At the an optimally tuned hybrid with spin-orbit coupling level, Ca6HfO8 in Fm-3m shows a calculated bandgap of 7.02 eV.
According to LDA, LuWN3 in No. 15 has a calculated bandgap of 2.05 eV.
According to an optimally tuned hybrid with spin-orbit coupling, RbPb4(AsO4)3 in No. 173 has a calculated bandgap of 5.27 eV.
According to HSE06, NdYGaAlO6 in P-1 (remark: 4f levels left out) has a calculated bandgap of 6.59 eV.
According to HSE06, K2ZrO2(O2) in Cmcm has a calculated bandgap of 4.66 eV.
According to HSE06, CrRhO3 in No. 161 has a calculated bandgap of 3.11 eV.
At the r2SCAN+rVV10 level, (AsH3)(H2S)7(As4S4)4 in No. 1 shows a calculated bandgap of 2.26 eV.
According to r2SCAN+rVV10, Zn15SnTe16 in No. 217 has a calculated bandgap of 0.85 eV.
According to r2SCAN, CrNbO in No. 129 has a calculated bandgap of 0.00 eV.
According to r2SCAN, KPd5Ge3 in No. 63 has a calculated bandgap of 0.00 eV.
At the LDA level, NiRhIr2Pt2 in P2/m shows a calculated bandgap of 0.00 eV.
At the HSE06 level, Zn3WO6 in No. 205 shows a calculated bandgap of 4.16 eV.
In experiments on BeAl2O4 (chrysoberyl, Pnma), the band gap is 9.0 eV (single crystal). According to r2SCAN, BeAl2O4 in No. 74 has a calculated bandgap of 5.92 eV.
According to r2SCAN, Li3Zr16Zn29 in No. 155 has a calculated bandgap of 0.00 eV.
According to HSE06, Tl3Lu3WO12 in No. 146 has a calculated bandgap of 3.20 eV.
According to HSE06, MnC4O5N in No. 15 has a calculated bandgap of 3.65 eV.
According to HSE06+D3, CaSnTe2 in No. 123 has a calculated bandgap of 0.37 eV.
According to r2SCAN, AgVTeO6 in No. 163 has a calculated bandgap of 0.16 eV.
In experiments on RbLaTa2O7 (P4/mmm), the optical gap is 3.88 eV (roughly, at an unstated temperature, from a Tauc plot, on a powder). At the HSE06 level, layered perovskite RbLaTa2O7 shows a calculated bandgap of 3.85 eV.
According to r2SCAN, ordered Ga0.75Al1.25O3 in No. 12 has a calculated bandgap of 3.45 eV.
At the r2SCAN level, anti-K2NiF4-type Sr4P2O shows a calculated bandgap of 1.56 eV.
In experiments on SiO2 (quartz, P3121), the band gap is 9.0 eV (approximate). At the HSE06 level, SiO2 in No. 167 shows a calculated bandgap of 7.59 eV.
At the HSE06 level, YBeSiN3 in No. 9 shows a calculated bandgap of 2.83 eV.
At the HSE06 level, Sr9Sb2Te6 in No. 115 shows a calculated bandgap of 1.02 eV.
According to HSE06, Mn2(TeO3)3 in No. 19 has a calculated bandgap of 2.17 eV.
According to HSE06, Na3Al(HPO4)(PO4)(OH) in No. 12 has a calculated bandgap of 6.48 eV.
At the HSE06 level, CsBiMo2O8 in No. 49 shows a calculated bandgap of 3.55 eV.
According to r2SCAN, CaY2Rh2GeSi2 in No. 63 has a calculated bandgap of 0.00 eV.
At the HSE06 level, CdZnGe2As4 in I-42m shows a calculated bandgap of 0.00 eV.
At the HSE06 level, ordered ZnSnSb0.5P1.5 in No. 5 shows a calculated bandgap of 1.06 eV.
According to r2SCAN, Ti3Cu4Sn4 in No. 215 has a calculated bandgap of 0.05 eV.
According to HSE06, AgMgBeAlTe4 in P3m1 has a calculated bandgap of 0.69 eV.